DFT results

At the DFT-HSE06 level, Al1 Cu2 In1 S2 Se2 (P1) (at 1.5 GPa) shows a theoretical electronic band gap of 1.85 eV.
According to r²SCAN+D3(BJ), S3 Se1 V1 W1 (P3m1) has a mean atomic volume of 18.3 A^3/atom.
At the DFT-PBEsol level, cristobalite-like GeSe2 (I-42d) shows a B0 of 18 GPa.
According to DFT-r2SCAN, CsScS2 (P63/mmc) has a formation energy of -2.00 eV per atom.
At the PET-OMat-S+D3(BJ) (machine-learned potential) level, C5H8F4N2O (C2/c) (at 0.5 GPa) shows a mean atomic volume of 8.8 A^3/atom. Experimentally, C5H8F4N2O (C2/c) at ambient pressure has a volume of 9.04 Å³/atom (93 K, diffraction).
According to SevenNet-l3i5 (machine-learned potential), Ru4 W1 (I4/m) (remark: without LO-TO splitting) has an ω_max(Γ) of 172 cm⁻¹.
At the DFT-r2SCAN level, NbCrN (P4/nmm) (+1% uniaxial strain along [110], other dimensions held) shows a N(E) within ~0.2 eV of EF of 0.372 states/eV per atom, a strain energy of 2.250 meV/atom and a longitudinal stress in uniaxial tension (+) or compression (−) of 6.614 GPa.
At the HSE06+D3 level, ZrPtS4 (P2/m) shows a mean atomic volume of 21.0 A^3/atom.
At the DFT-r2SCAN level, C2 N4 O4 Se3 (C2/c) shows a theoretical min. direct gap of 1.479 eV.
At the MS1 level, Al4 As1 In1 P1 Sb3 (P1) (P1 order with 80% unlike pairs) shows an electron effective mass m* of 0.31 m0.
According to WC, Al1 Ba6 Bi1 Sb1 (P-6) has a N(E) within ~0.2 eV of EF of 0.998 states/eV per atom.
At the MS2 level, S4 Sc2 Sr1 (I422) (on the lattice of SrAl2S4) shows a theoretical min. direct gap of 1.835 eV.
At the vdW-DF-cx level, As1 Cu1 O4 (C2/m) (remark: doubtful: it relaxed to a cell whose proportions differ from the given one's by over 8%) shows a mean atomic volume of 11.0 A^3/atom.
According to DFT-r2SCAN, wurtzite GaSb (P63mc) has a theoretical min. direct gap of 0.381 eV. Experiment gives GaSb (P63mc) a band gap of 0.84 eV (nanostructure, monochromated valence EELS onset).
According to DFT-r2SCAN, Cd2 Mg3 S8 Zn3 (Cm) (at 12 GPa) has a direction-averaged hole mass mh (harmonic mean) of 0.618 m0.
At the rev-vdW-DF2 level, P2S3 (Pnma) shows a direction-averaged hole mass mh (harmonic mean) of 0.638 m0 and a median photon energy of the optical transitions of 3.278 eV.
At the DFT-HSE06 level, Mn3NiS6 (R-3) (remark: doubtful) shows a largest single-site spin moment (m_max) of 4.234 μ_B.
According to SevenNet-l3i5 (machine-learned potential), La3TeO3 (R-3) has a Voigt–Reuss–Hill shear modulus of 30.01 GPa, an E_Hill of 77.42 GPa, an elastic stiffness constant C11 of 111.7 GPa, an elastic stiffness constant C12 of 56.59 GPa, an elastic stiffness constant C13 of 34.61 GPa and an elastic stiffness constant C33 of 88.08 GPa.
At the SevenNet-0 (machine-learned potential) level, Sr2ScTaO6 (P4/mmm) shows an elastic stiffness constant C44 of 62.84 GPa, a Poisson's ratio (Hill) of 0.267, a longitudinal sound speed in the polycrystalline material of 6.550 km s⁻¹, a shear sound speed (polycrystalline) of 3.692 km s⁻¹ and an elastic Debye temperature θD of 511.6 K.
According to EAM (force field), Co4 Fe1 Ni1 Pt6 (Pmm2) has a mean atomic volume of 12.8 A^3/atom.
According to DFT-PBEsol, Ag1 Se2 Y1 (C2/m) (+1.5% biaxial strain in the (100) plane) has a mean atomic volume of 25.2 A^3/atom.
At the DFT-PBEsol level, Ca3Cu3Ga6Sn2Si (C2) (at 9 GPa) shows a theoretical electronic band gap of 0.00 eV.
According to PBEsol+D3(BJ), In1 Pu2 Rh2 (P4/mbm) has a formation energy of -0.42 eV per atom.
According to DFT-r2SCAN, Co1 Sc2 Ta1 (Imm2) (+2% biaxial strain in the (010) plane) has a length of lattice vector a of 3.279 Å, a unit-cell parameter b of 4.692 Å, a lattice parameter c of 9.731 Å, a density ρ of 7.315 g cm⁻³, an average nearest-neighbour interatomic distance of 2.627 Å and a shortest Co–neighbor distance in the first coordination shell of 2.442 Å.
According to revTPSS, alpha-Hf has a N(E) within ~0.2 eV of EF of 0.790 states/eV per atom.
At the optB88-vdW level, AgSb2Br12 (P-1) shows a mean atomic volume of 29.3 A^3/atom.
According to DFT-PBEsol, Al2 In3 P1 Sb4 (Cm) (+1.5% shear strain between [010] and [001]) has a strain energy of 0.483 meV/atom and a tangential stress of 0.343 GPa.
At the r²SCAN-L level, Ba3 O9 Ti2 Zr1 (Amm2) (at 3 GPa) shows an electron effective mass m* of 0.69 m0.
At the DFT (LDA) level, C2 Cl2 F1 N1 S1 (P212121) (+2.4% biaxial strain in the (001) plane) shows a theoretical min. direct gap of 3.684 eV.
According to PET-OMat-S (machine-learned potential), Hf3 Pt1 Sb2 Zr3 (P-62m) (-1% biaxial strain in the (0001) plane) has a strain energy of 1.428 meV/atom and a mean in-plane stress σ∥ (positive = tensile) of -1.092 GPa.
According to DFT-PBEsol, Cr1 Pt5 (P4/mmm) has a mean atomic volume of 14.4 A^3/atom.
At the rev-vdW-DF2 level, ordered TiS0.8Se1.2 (C2/m) (C2/m order with 23% unlike pairs) shows a N(E) within ~0.4 eV of EF of 0.350 states/eV per atom and a total energy with respect to the C2/m configuration with 53% unlike-atom pairs of 2.086 meV/atom.